DFT results

crystal & symmetry & case & method & remark & formation energy [eV/atom] & measured \\
\hline
SnCr6Si & P3 & - & SCAN+rVV10 & doubtful: it includes the strain energy of another functional's geometry & 0.15 & - \\
AgNa2LiO2 & I4/mmm & - & MS0 & - & -1.20 & - \\
CuPt4Ir3 & P4/mmm & - & HSE06 hybrid DFT & - & 0.06 & - \\
ZrHf3Se7Te & P3m1 & - & HSE06 hybrid DFT & doubtful: it includes the strain energy of another functional's geometry & -1.48 & - \\
CoFeSc4 & P4/mmm & - & OFR2 & doubtful: it includes the strain energy of another functional's geometry & -0.21 & - \\
AlGa5N2As4 & Cm & - & PET-OMAD-S (machine-learned potential) & - & -0.24 & - \\
FeRh2S4 & P-1 & - & DFT (PBEsol) & - & -0.51 & - \\
AlHf4C3 & P6_3/mmc & - & DFT (PBEsol) & - & -0.88 & - \\
As2S2Se & R-3m & - & rev-vdW-DF2 & - & -0.15 & - \\
Co5Pt2 & C2/m & - & BEEF-vdW & doubtful: it includes the strain energy of another functional's geometry & -0.02 & - \\
Al6BAs7 & R3m & - & PET-OMat-S (machine-learned potential) & - & -0.32 & - \\
Ta2Lu3Y3O14 & C2 & - & r2SCAN meta-GGA & - & -3.73 & - \\
Sr2PbO4 & P21/c & - & HSE06 hybrid DFT & - & -2.00 & Sr2PbO4 (Pbam): formation enthalpy -1565 kJ/mol (powder, 298.15 K, isoperibol solution calorimetry in 6M HCl) \\
PbHgCu2S4 & I-42m & - & DFT (PBEsol) & - & -0.25 & - \\
PtAl2Ti & P4/mmm & - & r2SCAN-L & doubtful: it includes the strain energy of another functional's geometry & -0.77 & - \\
CrTiWC3 & P-6m2 & P-6m2 ordering, 0% unlike pairs & PET-OMat-S (machine-learned potential) & - & -0.11 & - \\